First-principles data

DFT-PBEsol gives a neutral arsenic vacancy (V(As)) in CuAu-ordered Ga₂AsSb (P4̄m2) (32-atom cell, μ_i = μ_i(pure element)) a formation energy of 3.06 eV.

DFT-PBEsol gives rhombohedral B3 Br1 Cl2 O9 Sn6 (R3) (remark: doubtful) a mean electron effective mass of 0.82 electron masses.

SevenNet-0 (machine-learned potential) predicts that tetragonal Rh₂PdSi₂ (rhodium palladium silicide) (P4/mbm) has a shear modulus (Hill average) of 34.58 GPa, a Young's modulus (Hill average) of 98.27 GPa, an elastic constant C11 of 249.6 GPa, an elastic constant C12 of 209.0 GPa, an elastic constant C13 of 172.1 GPa and an elastic constant C33 of 256.9 GPa.

MACE-MPA-0 (machine-learned potential) predicts that a neutral nitrogen vacancy (V(N)) (site 1 of 3) in orthorhombic SrCa₂WN₄ (strontium calcium tungsten nitride) (Pmn2₁) (32-atom cell, μ_i = μ_i(pure element)) has a formation energy of 3.21 eV.

DFT-PBEsol predicts that the (100) orthorhombic Be1 Cd2 Se1 Te2 surface (Imm2) (film 8.4 angstroms in thickness) has a surface energy of 0.23 J/m².

hybrid DFT (HSE06) gives the (100) orthorhombic intermetallic La₃Ir surface (Pnma) (film 3.7 angstroms in thickness) (remark: doubtful: it includes the strain energy of another functional's geometry) a surface energy of 1.00 J/m².

N12 predicts that the (010) orthorhombic-I HfO₂ surface (film 15.0 angstroms in thickness) (remark: doubtful: it includes the strain energy of another functional's geometry) has a surface energy of 1.79 J/m².

hybrid DFT (HSE06) gives substitutional palladium on the zinc site (Pd(Zn)) in chalcopyrite ZnGeAs₂ (I4̄2d) (25% Pd-doped) a calculated widest gap near the Fermi level of 0.215 eV and a calculated gap between filled and empty levels of 0.000 eV. In experiments on undoped ZnGeAs2 (I-42d), the band gap is 1.15 eV.